With r2SCAN meta-GGA, we obtain for Li2MgSiSe4 [I-4, tetragonal] a magnetization M of 0.00 Bohr magnetons per atom.
With r2SCAN+U, we obtain for t-LiFeO2 [Pna21, orthorhombic] a volume of 11.0 Å3/atom.
With PBEsol+DMFT at 600 K with a fixed double counting, paramagnetic, we obtain for NbPtGe [Pnma, orthorhombic] a charge gap of the paramagnetic DMFT solution of 0.0 eV, a mass enhancement m*/m from DFT+DMFT of 1.11, a γ_DMFT per f.u. of 4.7 mJ/(mol K²), an instantaneous local moment from dynamical mean-field theory of 1.757 μ_B and a long-time μ_loc (DMFT) of 0.17 μ_B. When it is measured, the band gap is 0 eV (metallic, no gap).
With r2SCAN+rVV10, we obtain for As2Se3 [C2/m, monoclinic] a volume of 24.2 Å3/atom. In the lab, it shows a volume of 23.13 Å³/atom (diffraction).
With r2SCAN meta-GGA, we obtain for Sr4Nb5O15 [C2/m] a volume of 13.4 Å3/atom.
With r2SCAN meta-GGA, we obtain for C6H4BO2Br [C2/c, monoclinic] an E_form of -0.43 eV per atom.
With G0W0 from HSE06 with spin-orbit coupling, we obtain for Y2GaAs [Cmcm, orthorhombic] an E_inv (G0W0, negative for inverted bands) of -0.41 eV and a class margin from G₀W₀ quasiparticle energies of 0.00 eV.
With r2SCAN meta-GGA, we obtain for MoZnAl2 [I-4m2] an E_form of -0.30 eV per atom.